Crystal  Symmetry  System  Theory  Remark  top zone-centre optical mode [cm⁻¹]  observed
Zn2CdS2Se  Cmc21  -  r2SCAN meta-GGA  without LO-TO splitting  323  -
AlGaTe3  P21/m  -  r2SCAN+D3(BJ)  without LO-TO splitting  302  -
CdB2GeO6  R-3  constrained to the MgB2GeO6 lattice  GGA-PBEsol  without LO-TO splitting  1325  -
Lu4Ba3O9  R3  uniaxial strain ε = +1.5% along [1-100]  GGA-PBEsol  without LO-TO splitting  665  -
Al2ZnZr  P4/mmm  -  HSE06 hybrid DFT  without LO-TO splitting  328  -
GaIn5S8  I-4  at p = 8 GPa  PET-OMAD-S (machine-learned potential)  doubtful: it relaxed to a cell whose proportions differ from the given one's by over 8%; without LO-TO splitting  307  -
NbHf2ScO8  I-4  -  MACE-MPA-0 (machine-learned potential)  without LO-TO splitting  786  -
Al4Ni  R-3m  constrained to the AgAl4 lattice  SevenNet-l3i5 (machine-learned potential)  without LO-TO splitting  258  -
Sn3Pb3S2Se4  P-3m1  uniaxial [1-100] strain of +2.25%, laterally clamped  GGA-PBEsol  without LO-TO splitting  220  -
Al4InSb5  Cm  constrained to the GaAl4Sb5 lattice  GGA-PBEsol  without LO-TO splitting  327  -
Rb2BaPtO4  I-4m2  -  HSE03  without LO-TO splitting  728  -
CsRbH2S2  Pm  -  r2SCAN meta-GGA  without LO-TO splitting  2661  -
GaZn2Ag  R3m  -  HISS  without LO-TO splitting  209  -
ScYSb  P4/nmm  -  GGA-PBEsol  without LO-TO splitting  256  -
hexagonal La2O3  P-3m1  strained +1.8% in shear between [1-100] and [0001]  r2SCAN meta-GGA  without LO-TO splitting  442  unstrained La2O3 (P-3m1): highest zone-centre phonon = 408 cm⁻¹ (single crystal, Raman spectroscopy)
Zn5Se3Te2  C2/m  -  PET-OMAD-S (machine-learned potential)  without LO-TO splitting  176  -